Calculated properties

compound & space group & system & experiment & functional & remark & result \\
\hline
monoclinic MnTaF7 & No. 11 & - & - & PBE+U & - & max. atomic spin moment m_s 4.700 Bohr magnetons \\
cubic Ba2ZrNbO6 & No. 225 & - & - & DFT (PBEsol) & - & V/N 14.1 Å³ per atom \\
tetragonal AgIn & No. 123 & - & - & DFT-LDA & without LO-TO splitting & top zone-centre optical mode 133 1/cm \\
VSe2 & - & isolated sheet & - & DFT (PBEsol) & without LO-TO splitting & top zone-centre optical mode 365 1/cm \\
Mg2TiSiO6 & Cm & - & - & DFT (r2SCAN) & - & formation energy per atom -3.11 eV per atom \\
trigonal ordered GaTe0.25Se0.25S0.5 & No. 156 & - & - & DFT-LDA & - & arithmetic mean of the Voigt and Reuss shear moduli 24.23 GPa; VRH-averaged elastic modulus E 59.93 GPa; elastic modulus C11 103.7 GPa; elastic modulus C12 29.73 GPa; elastic modulus C13 16.55 GPa \\
tetragonal ordered Hf0.25Zr0.5Ti0.25O2 & No. 82 & - & - & MACE-MPA-0 (machine-learned potential) & - & formation energy per atom -3.47 eV per atom \\
rhombohedral ordered Cd0.5Zn0.5Te & No. 160 & -1.5% equibiaxial strain in (0001) & - & DFT (r2SCAN) & doubtful: it includes the strain energy of another functional's geometry & elastic strain energy 15.05 meV atom⁻¹ \\
tetragonal PbSnHf2O6 & No. 123 & - & - & DFT (PBEsol) & - & elastic modulus C33 347.9 GPa; elastic modulus C44 64.84 GPa; isotropic Poisson ratio (VRH) 0.290; polycrystalline P-wave velocity 5.598 km s⁻¹; speed of sound (shear waves, polycrystal) 3.043 km s⁻¹; Debye characteristic temperature from elastic data 420.3 K \\
rock-salt PbTe & Fm-3m & -0.75% uniaxial strain along [111] & unstrained PbTe (Fm-3m): volume = 33.61 Å³/atom (298 K, diffraction) & GFN1-xTB (tight binding) & - & V/N 30.1 Å³ per atom \\
Fe2Si & P63/mmc & - & - & optB88-vdW & - & density of electronic states g(E) within roughly 0.2 eV on either side of the Fermi level 1.017 states/eV per atom; spin polarization P close to the Fermi level -40.74 %; max. atomic spin moment m_s 2.037 Bohr magnetons \\
trigonal Fe3Co2Ni & No. 164 & - & - & EAM (force field) & - & K_0 168 GPa \\
Sn4Ge9Si3 & P3m1 & - & - & DFT (PBEsol) & - & formation energy per atom 0.09 eV per atom \\
WC-type MoP & - & ε = +1.6% along [0001], all other strain components zero & unstrained MoP (P-6m2): band gap = 0 eV (a metal, no gap) & revPBE & - & calculated electronic band gap 0.00 eV \\
Li2AgSn & F-43m & - & volume = 17.58 Å³/atom (diffraction) & DFT (PBE) & - & V/N 17.8 Å³ per atom \\
monoclinic W2TaSi6 & No. 12 & - & - & LAK & doubtful: it includes the strain energy of another functional's geometry & formation energy per atom -0.23 eV per atom \\